Calculated properties

| compound | space group | case | observed | functional | remark | highest phonon wavenumber at q = 0 (without LO–TO splitting) [1/cm] |
|---|---|---|---|---|---|---|
| ClCs3F2 | P-3m1 | - | - | WC | without LO-TO splitting | 208 |
| F6InThTl | P-6 | +3% biaxial strain in the (0001) plane | - | PET-OMat-S (machine-learned potential) | without LO-TO splitting | 412 |
| As2CdGe | P-4m2 | - | As2CdGe (I-42d): highest zone-centre phonon = 274 cm⁻¹ (at room temperature, by Raman scattering, on a slice of an ingot) | PET-OMAD-S (machine-learned potential) | without LO-TO splitting | 261 |
| Ca2RhSi | Amm2 | - | - | PET-OMAD-S (machine-learned potential) | without LO-TO splitting | 376 |
| ScInN2 | Pmmn | - | - | PET-OMAD-S (machine-learned potential) | without LO-TO splitting | 564 |
| Cu7Ga | Fm-3m | - | - | PBEsol | without LO-TO splitting | 255 |
| CdCo3Ge2 | P6/mmm | - | - | MACE-MPA-0 (machine-learned potential) | without LO-TO splitting | 265 |
| CrNY2 | R-3m | +1.5% biaxial strain in the (0001) plane | - | PBEsol | without LO-TO splitting | 353 |
| ordered Al2As0.5Sb0.5Bi | P2/m | - | - | r2SCAN | without LO-TO splitting | 272 |
| Sc2PBi | P63/mmc | at 1.5 GPa | - | SevenNet-0 (machine-learned potential) | without LO-TO splitting | 309 |
| MgHg3S2Te2 | R3m | +2% biaxial strain in the (0001) plane | - | MACE-MPA-0 (machine-learned potential) | without LO-TO splitting | 257 |
| Li2Mg2InGaO6 | C2 | - | - | r2SCAN | without LO-TO splitting | 618 |
| LiSbTe2 | P4mm | - | - | BEEF-vdW | without LO-TO splitting | 300 |
| Ca2HN | P-3m1 | - | - | HISS+SOC | without LO-TO splitting | 804 |
| AsO4Sc | I41/a | - | - | LDA | without LO-TO splitting | 804 |
| BaSnSb2O8 | P-3m1 | - | - | PBEsol+D3(BJ) | without LO-TO splitting | 896 |
| NbRhTa2 | P4/mmm | - | - | PET-OMat-S (machine-learned potential) | without LO-TO splitting | 228 |
| P-AlCTi3 | - | - | - | r2SCAN | without LO-TO splitting | 693 |
| ordered In0.4Al0.6P0.8As0.2 | R3m | on the lattice of In2Ga3P4As | - | r2SCAN | without LO-TO splitting | 446 |
| Li2Pd3Zn | P4/mmm | - | - | PBEsol | without LO-TO splitting | 450 |
| Rb2SnCd2Te4 | C2/m | on the lattice of Rb2SnZn2Te4 | - | PBEsol | without LO-TO splitting | 167 |
| N3Sc2Y | P-3m1 | - | - | PBEsol | without LO-TO splitting | 615 |
| AgAuN4Te2 | P-1 | +0.75% uniaxial strain along [010] | - | HSE06+D3 | without LO-TO splitting | 2547 |
| CoCuMo | P4/nmm | on the lattice of TiMoCu | - | PBEsol | without LO-TO splitting | 228 |
| PbCd2ZnSe4 | Pm | -1.2% biaxial strain in the (001) plane | - | r2SCAN | without LO-TO splitting | 212 |
| Cu | R-3m | - | - | r2SCAN | without LO-TO splitting | 233 |
| AgCu2Pd | P4/mmm | - | - | r2SCAN | without LO-TO splitting | 218 |
| ordered LaCuGe0.5Sn0.5 | P-6m2 | - | - | PET-OMat-S (machine-learned potential) | without LO-TO splitting | 205 |
| CuBOSe | Cc | - | - | PBEsol | without LO-TO splitting | 1146 |
| Al2WZn | I-4m2 | +1% biaxial strain in the (001) plane | - | PET-OMat-S (machine-learned potential) | without LO-TO splitting | 329 |
| NaAlSe2 | C2 | +2.4% uniaxial strain along [010], other dimensions held | - | r2SCAN | without LO-TO splitting | 443 |
| F4Ge | I-43m | at 3 GPa | - | HSE06+D3 | without LO-TO splitting | 764 |